{"formula": "tantalum silicide (TaSi2)", "sg": "P6/mmm", "xc": "SCAN", "remark": "doubtful: it includes the strain energy of another functional's geometry", "formation energy [eV/atom]": 0.11, "experimental value": "TaSi2 (P6222): formation enthalpy -0.4118 eV/atom (298 K)"}
{"formula": "NbW2CN2", "sg": "P3m1", "xc": "DFT (PBE)", "formation energy [eV/atom]": -0.43}
{"formula": "Zr4CN3", "sg": "Pm-3m", "xc": "PET-MAD-S 1.6 (machine-learned potential)", "formation energy [eV/atom]": -1.79}
{"formula": "InBNAs", "sg": "P3m1", "xc": "DFT (PBE)", "remark": "doubtful: it includes the strain energy of another functional's geometry", "formation energy [eV/atom]": -0.02}
{"formula": "WReS2Se2", "sg": "P3m1", "xc": "DFT (PBE)", "remark": "doubtful: it includes the strain energy of another functional's geometry", "formation energy [eV/atom]": -0.43}
{"formula": "Hf3NbO8", "sg": "Pmm2", "xc": "DFT (PBE)", "formation energy [eV/atom]": -3.20}
{"formula": "LaPb3", "sg": "Pm-3m", "xc": "SCAN", "remark": "doubtful: it includes the strain energy of another functional's geometry", "formation energy [eV/atom]": -0.60, "experimental value": "formation enthalpy -0.5941 eV/atom (300 K, direct isoperibol calorimetry)"}
{"formula": "WSSe", "sg": "P3m1", "xc": "PET-MAD-S 1.6 (machine-learned potential)", "remark": "doubtful: it includes the strain energy of another functional's geometry", "formation energy [eV/atom]": -0.75}
{"formula": "ordered SnS0.125Se0.5Te0.375", "sg": "Pm", "xc": "rev-vdW-DF2", "formation energy [eV/atom]": -0.40}
{"formula": "BiMg3PAs2", "sg": "P-6m2", "xc": "PET-MAD-S 1.6 (machine-learned potential)", "formation energy [eV/atom]": -0.24}
{"formula": "In2TeN", "sg": "R-3m", "xc": "SevenNet-0 (machine-learned potential)", "formation energy [eV/atom]": 0.28}
{"formula": "BAl7P8", "sg": "R3m", "xc": "PET-MAD-S 1.6 (machine-learned potential)", "formation energy [eV/atom]": -0.59}